DFT results

- orthorhombic ZnCd<sub>2</sub>Se<sub>3</sub> (010) surface (space group Imm2), t<sub>film</sub> = 12.6 Å: HSE12 computed minimum vertical band gap 2.418 eV; vs lab value: bulk ZnCd2Se3 (alloy, P63mc): band gap 1.99 eV (295 K, photoluminescence)
- Rb2CdSnCl6 (space group R-3): TASK computed minimum vertical band gap 3.811 eV
- rhombohedral CoI<sub>3</sub> (space group R-3), two-dimensional crystal, 1L: rVV10 computed minimum vertical band gap 0.831 eV
- Rb2SrSnTe4 (space group I-42m), (001) surface, 8.0 Å film: HSE06 computed minimum vertical band gap 1.826 eV
- Cs2SiH6 (space group P-3m1), (11-20) surface, 5.7 Å film: HSE06 computed minimum vertical band gap 2.674 eV
- monoclinic VScO<sub>4</sub> (010) surface (space group P2/c), t<sub>film</sub> = 5.2 Å: HSE06 computed minimum vertical band gap 4.519 eV; vs lab value: bulk VScO4 (I41/amd): optical gap 3.49 eV (77 K, lowest band of the luminescence excitation spectrum)
- orthorhombic PtGeTe (space group Pca2<sub>1</sub>): HSE06 computed minimum vertical band gap 0.841 eV
- tetragonal Ga<sub>2</sub>Sc<sub>4</sub>O (100) surface (space group I4/mmm), t<sub>film</sub> = 4.2 Å: HSE06 computed minimum vertical band gap 0.607 eV
- YClBr2 (space group C2/m), sheet, 5 layers: HISS computed minimum vertical band gap 5.688 eV
- CoVO4 (space group C2/m): r²SCAN+rVV10 computed minimum vertical band gap 1.327 eV
- rhombohedral TiLu<sub>2</sub>MgO<sub>6</sub> (11-20) surface (space group R-3), t<sub>film</sub> = 8.1 Å: HISS computed minimum vertical band gap 5.779 eV
- hexagonal AgBa<sub>2</sub>LiP<sub>2</sub> (11-20) surface (space group P-6m2), t<sub>film</sub> = 11.1 Å: WC computed minimum vertical band gap 0.520 eV
- monoclinic Ag<sub>2</sub>B<sub>2</sub>SSe<sub>3</sub> (100) surface (space group C2), t<sub>film</sub> = 4.5 Å: HSE06 computed minimum vertical band gap 1.943 eV
- monoclinic RuSe<sub>2</sub> (space group C2/m), two-dimensional crystal, 3-layer-thick film: HSE06+D3 computed minimum vertical band gap 1.080 eV
- K3Na3Bi2 (space group P3m1), (11-20) surface, 11.3 Å film: HSE06 computed minimum vertical band gap 0.593 eV
- cubic SnSrF<sub>6</sub> (001) surface (space group Fm-3m), t<sub>film</sub> = 17.5 Å: PBEsol computed minimum vertical band gap 5.087 eV